{"compound": "permingeatite (Cu3SbSe4)", "system": "uniaxial strain ∥ [001]: -1%", "method": "OFR2", "density of states within about 0.2 eV of the Fermi energy [states/eV per atom]": 0.321, "energy relative to the unstrained structure [meV/atom]": 0.508, "tension-positive uniaxial stress [GPa]": -0.372}
{"compound": "titanium(IV) oxide", "space_group": "Fd-3m, No. 227", "method": "rigid-ion Morse (force field)", "atomic volume [Å³ per atom]": 23, "expt.": "TiO2 (P42/mnm): volume = 10.38 Å³/atom (diffraction)"}